Calculated properties

Zr2BC [Cmcm]; r²SCAN; Debye temperature derived from elastic moduli 659.1 K
Ag3V [I4/mmm]; PBEsol (remark: not the ground state); μ_orb of the most magnetic element -0.031 Bohr magnetons
CoPdHf [I4mm]; r²SCAN; V/N 15.7 Å³ per atom
Ca2HfTiO6 [P4/mbm]; LDA (remark: doubtful: it includes the strain energy of another functional's geometry); configurational energy (I4/m ordering taken as zero) 5.583 meV atom⁻¹
SnMoV2 [Ama2]; SevenNet-0 (machine-learned potential); V/N 15.8 Å³ per atom
β-GaTe; r²SCAN+D3(BJ); theoretical minimum direct band gap 1.128 eV; vs observed: GaTe (P63/mmc): smallest direct gap = 1.45 eV (film, optical transmission)
AlZnNi4Ti2 [P-3m1]; r²SCAN; D(E) averaged from about 0.2 eV below to about 0.2 eV above E_F 0.758 states/eV per atom
C6H4F4Br2As2 [P-1]; rVV10 (remark: doubtful); electron effective mass m* 2.19 m_0
Mg3TeSe2 [Immm]; r²SCAN; V/N 22.4 Å³ per atom
InKRbSb [P-6m2]; PBEsol; ΔH_f -0.21 eV/atom
LiScTaCoCu2Al3 [Pm]; HSE06; ΔH_f -0.17 eV/atom
Cd2ZnTi [P4/mmm], on the lattice of TiZnIn2; PBEsol (remark: doubtful: differences from other cells or methods may come from unequal k-meshes, smearings or other settings); G_H 32.33 GPa; Hill-averaged Young's modulus 85.51 GPa; C11 105.5 GPa; C12 56.57 GPa; C13 75.34 GPa; C33 99.17 GPa
WLa2O6 [Pmn21], -2.25% biaxial strain in the (001) plane, other dimensions held; r²SCAN; electron effective mass m* 1.59 m_0
rock-salt HfN [Fm-3m], -1.2% uniaxial strain along [111]; revTPSS; D(E) averaged from about 0.2 eV below to about 0.2 eV above E_F 0.299 states/eV per atom; mean Fermi speed 10.86 10⁵ m/s; energy relative to the unstrained structure 1.732 meV atom⁻¹; σ (uniaxial, tension positive) -3.958 GPa
HgK2F6 [Fm-3m]; PET-MAD-S 1.6 (machine-learned potential); ΔH_f -1.97 eV/atom
Ti2MgB6 [P6/mmm]; PBEsol; D(E) averaged from about 0.2 eV below to about 0.2 eV above E_F 0.202 states/eV per atom